DFT results

Mo2SeTe3 [P3m1], -1.2% biaxial strain in the (0001) plane by GW (G0W0 from PBEsol) → computed band gap 0.98 eV
NaGa4 [#139], -2.4% biaxial strain parallel to (001) by DFT (PBE) → density of states within about 0.2 eV of the Fermi level 0.208 states/eV per atom, mean in-plane stress, positive in tension -2.053 GPa
HfTi2O6 [#164] by DFT (PBEsol) → energy of formation -3.14 eV per atom
B2 AlRu by LAK → density of states within about 0.2 eV of the Fermi level 0.776 states/eV per atom, mean Fermi velocity 5.671 10⁵ m/s
La11Ni4In9 [#65] by DFT (PBE) → volume 27.4 Å³ per atom
MgO [#186] by DFT (PBE) (remark: doubtful) → hole mass (harmonic mean over directions) 1.077 m_e
ZrSn3S8 [R-3m], +1.5% biaxial strain in the (0001) plane by DFT (PBE) → lattice constant a 7.582 Å, lattice constant c 18.12 Å, density 3.886 g/cm³, mean distance to the nearest neighbour 2.608 Å, shortest distance from S to its first shell of neighbours 2.601 Å, longest distance from S to its first shell of neighbours 2.618 Å
NiTa2 [#225] by EAM (force field) → volume 16.7 Å³ per atom [measured: NiTa2 (I4/mcm): volume 15.69 Å³/atom (diffraction)]
Cs2RbAsBr6 [#225], +0.5% biaxial strain parallel to (001) by DFT (r2SCAN) → hole mass (harmonic mean over directions) 1.185 m_e, energy relative to the unstrained cell 0.178 meV/atom, mean in-plane stress, positive in tension 0.201 GPa
ordered Mg0.5Cd0.5Te [#156], -1.5% biaxial strain parallel to (0001) by DFT (r2SCAN) → mean electron mass 0.15 electron masses
Lu3InN4 [#139] by PET-OMAD-S (machine-learned potential) → shear modulus (Hill average) 124.9 GPa, Young's modulus (Hill average) 280.4 GPa, elastic constant C11 258.1 GPa, elastic constant C12 42.85 GPa, elastic constant C13 60.79 GPa, elastic constant C33 271.0 GPa
InGa5P6 [#156] by vdW-DF → volume 23.2 Å³ per atom
chalcopyrite AgAlSe2 [I-42d] by DFT (PBE) → volume 25.3 Å³ per atom [measured: volume 23.83 Å³/atom (diffraction)]
GaAl3PAs3 [Cm], +0.8% uniaxial strain along [010] by DFT (PBE) → hole mass (harmonic mean over directions) 0.217 m_e, energy relative to the unstrained cell 0.482 meV/atom, uniaxial stress, positive in tension 0.868 GPa
Li2ZrMoO6 [#146], pressurized to 2.5 GPa by PET-OMAD-S (machine-learned potential) → volume 10.4 Å³ per atom
Ga2AlAs3 [#8] by PET-OMat-S (machine-learned potential) → shear modulus (Hill average) 39.36 GPa, Young's modulus (Hill average) 97.43 GPa, highest zone-centre vibration of the computed cell 343.9 cm⁻¹, energy relative to the Imm2 order -0.263 meV/atom
tetragonal LiInO2 by DFT (PBEsol) → lowest optical phonon at the zone centre (negative if imaginary) 125.9 cm⁻¹, mean electronic relative permittivity 4.411, long-wavelength refractive index (mean over directions) 2.100, birefringence (extraordinary less ordinary index) -0.011
Be3MnAu3Hg [#146] by DFT (PBEsol) → lattice constant a 7.081 Å, lattice constant c 7.729 Å, density 12.96 g/cm³, mean distance to the nearest neighbour 2.437 Å, shortest distance from Be to its first shell of neighbours 2.367 Å, longest distance from Be to its first shell of neighbours 2.789 Å
ordered ZnSe0.5Te0.5 [#166] by PET-MAD-S 1.6 (machine-learned potential) → bulk modulus 68 GPa
NdMn2Si2 [I4/mmm] by PET-OMat-S (machine-learned potential) → energy of formation -0.60 eV per atom
ordered CdSe0.5Te0.5 [#156] by Stillinger-Weber (force field) → bulk modulus 47 GPa
NbVN2 [Pmm2] by DFT (r2SCAN) → bulk modulus 332 GPa
Ru2Co [#164] by PW91 → density of states within about 0.2 eV of the Fermi level 1.474 states/eV per atom, mean Fermi velocity 3.749 10⁵ m/s, spin polarisation near the Fermi level -3.91 %, largest spin moment on one atom 1.242 μB
In3Ga3WO12 [#146] by DFT (PBE) → energy of formation -1.73 eV per atom